Computed values

Crystal & Space group & System & Method & Calculated E_gap [eV] & experiment \\
\hline
HfTaNb₂N₄ & P2/m & at p = 7.5 GPa & DFT-PBE & 0.00 & - \\
YSc2InN4 & P2/m & +1.2% biaxial strain in the (001) plane & DFT-HSE06 & 1.86 & - \\
InAl5Sb6 & Pmm2 & - & HSE06@PBE & 1.63 & - \\
Pd₂As & Cmc2₁ & (001) plane strained biaxially by +1.5% & DFT-r2SCAN & 0.00 & unstrained Pd2As (phase not stated): band gap 0 eV (a metal, no gap) \\
K2CdSe2O6 & R-3m & +1% biaxial strain in the (0001) plane, other dimensions held & HSE06@PBE & 4.89 & unstrained K2CdSe2O6 (R-3m): band gap 4.77 eV (powder, UV-vis diffuse reflectance) \\
OsRuB₄ & Pmm2 & (001) plane strained biaxially by +2% & DFT-PBEsol & 0.00 & - \\
cubic perovskite CsSnI₃ & - & (111) plane strained biaxially by -2.4% & DFT-PBE & 0.40 & - \\
ZnSiSb₂ & P3m1 & uniaxially strained by +3.6% along [0001] & vdW-DF-cx & 0.00 & - \\
In3As2Sb & Cm & - & DFT-r2SCAN & 0.00 & - \\
TiO2 & P42/mnm & on the lattice of SnO2 & GW (G₀W₀@PBE) & 2.39 & unstrained TiO2 (anatase, I41/amd): band gap 3.3 eV (approximate value) \\
Al₂SiO₅ & C2/c & - & PBE0@PBE & 8.66 & Al2SiO5 (Pnma): band gap 9.1 eV (single crystal, XPS valence edge plus core-level electron energy loss onset) \\
ordered RbTa₀.₅Nb₀.₅O₃ & Pm & lattice fixed to that of K₂TaNbO₆ & PBE0@PBE & 4.41 & - \\